Computed values

When ordered Zr0.25Hf0.75Si [Pm] is calculated with MACE-MPA-0 (machine-learned potential), the average volume per atom is 17.2 Å³ per atom.
When Ga3Te2S [P-3m1] (P3m1 order with 17% unlike pairs) is calculated with PET-MAD-S 1.6 (machine-learned potential), the average volume per atom is 22.9 Å³ per atom.
When hcp Ag [P63/mmc] (-1.2% biaxial strain in the (0001) plane) is calculated with PBE, the (0001) out-of-plane strain is 1.019 %.
When MoAg6 [Fm-3m] is calculated with vdW-DF (remark: doubtful: it includes the strain energy of another functional's geometry), the formation energy is 0.57 eV/atom.
We ran PBE on PbS2O5 [P21/c] (remark: doubtful) and found that its effective mass of electrons is 1.78 mₑ.
We ran rev-vdW-DF2 on a two-dimensional crystal of Hf2ZrS6 (-1% biaxial strain in its plane) and found that its CBM depth below vacuum is 5.44 eV.
When CSi3O8 [C2] is calculated with PBEsol, the calculated minimum vertical band gap is 5.814 eV.
We ran PBEsol on Na2CoFeO4 [P-3m1] and found that its net magnetization is 0.61 μB/atom.
We ran PBEsol on CdZnSnO4 [Pmc21] and found that its formation energy is -1.45 eV/atom.
When SrAgSF [P4/nmm] (-2.4% uniaxial strain along [001]) is calculated with PBEsol, the average volume per atom is 18.0 Å³ per atom.
When Ta6WSi7 [C2/m] is calculated with PBEsol, the average volume per atom is 15.7 Å³ per atom.
When BaGa2H2 [P-3m1] (+3% uniaxial strain along [0001]) is calculated with LDA, the average DOS within approximately ±0.2 eV of the Fermi level is 0.074 states/eV per atom.
We ran PBE on Ru4Rh [I4/mmm] and found that its average volume per atom is 13.9 Å³ per atom.
We ran LAK on A-type Lu2O3 (+1.5% biaxial strain in the (0001) plane) and found that its average volume per atom is 13.3 Å³ per atom. Experiment gives unstrained Lu2O3 (I213) a volume of 13.94 Å³/atom (diffraction).
When HfZr2Ni3 [Amm2] (+3.6% uniaxial strain along [100]) is calculated with PBEsol, the average DOS within approximately ±0.4 eV of the Fermi level is 0.796 states/eV per atom.
When HfVO4 [I-4m2] (spins ferromagnetic) is calculated with LAK, the largest local magnetic moment (spin contribution) is 1.080 μB.
We ran PBE+D3 on Al2B2N3P [P3m1] (remark: doubtful: it includes the strain energy of another functional's geometry) and found that its formation energy is -0.24 eV/atom.
We ran SevenNet-0 (machine-learned potential) on LaAuSi [I41md] and found that its Hill shear modulus is 20.75 GPa, its Hill Young's modulus EH is 57.77 GPa, its elastic constant C11 is 113.2 GPa, its elastic constant C12 is 69.54 GPa, its elastic constant C13 is 79.15 GPa and its elastic constant C33 is 124.0 GPa.
We ran EAM (force field) on MgAg2 [Immm] (-2.25% uniaxial strain along [001], other dimensions held) (remark: doubtful: it relaxed to a cell whose proportions differ from the given one's by over 8%) and found that its lowest Γ-point phonon frequency excluding acoustic modes (imaginary reported as negative) is 86.95 cm^-1.
We ran PBE+D3(BJ) on PbCdI4 [P3m1] (+3.6% biaxial strain in the (0001) plane) and found that its cell length a is 4.528 Å, its lattice parameter c is 13.52 Å, its density is 5.724 g/cm3, its mean nearest-neighbour (NN) spacing is 3.151 Å, its shortest Pb nearest-neighbour distance is 3.235 Å and its longest Pb–X distance (X = first-shell neighbor) is 3.236 Å.
When Ga3P2As [P3m1] (+0.8% biaxial strain in the (0001) plane) is calculated with HSE06@PBE, the calculated minimum vertical band gap is 2.015 eV.
We ran PBE on SnGe2Te3 [I4/mmm] and found that its average volume per atom is 29.2 Å³ per atom.
We ran PET-MAD-S 1.6 (machine-learned potential) on In3GaTe4 [I-42m] (remark: without LO-TO splitting) and found that its highest Γ-point phonon frequency is 207 cm^-1.
We ran LDA on MoSSe [P63mc] (remark: doubtful: it includes the strain energy of another functional's geometry) and found that its formation energy is -0.90 eV/atom.
We ran LDA on Mn3FeCo12 [P4/mmm] and found that its average volume per atom is 9.8 Å³ per atom.
When SiGe [P63/mmc] is calculated with GFN1-xTB (tight binding), the bulk modulus B0 is 105 GPa.
We ran rigid-ion Morse (force field) on BaSrZrTiO6 [Pmm2] (+1.5% uniaxial strain along [001]) (remark: doubtful) and found that its energy relative to the unstrained structure is 2.426 meV atom⁻¹ and its tension-positive uniaxial stress is 3.740 GPa.
We ran CHGNet 0.3.0 (machine-learned potential) on SiC [P63/mmc] (+2% uniaxial strain along [11-20]) and found that its energy relative to the unstrained structure is 4.401 meV atom⁻¹ and its tension-positive uniaxial stress is 9.161 GPa.
We ran r2SCAN on Ca2In2O5 [Ima2] (+1% biaxial strain in the (001) plane) and found that its calculated energy band gap is 1.35 eV.
We ran r2SCAN on TiHf2SiO8 [Pm] and found that its formation energy is -3.41 eV/atom.
When PbSi9 [I-4] is calculated with PBEsol, the calculated minimum vertical band gap is 0.951 eV.
When ordered Sn0.5Ge1.5SiN4 [Imm2] (+2% biaxial strain in the (001) plane) is calculated with SCAN, the effective mass of electrons is 0.22 mₑ.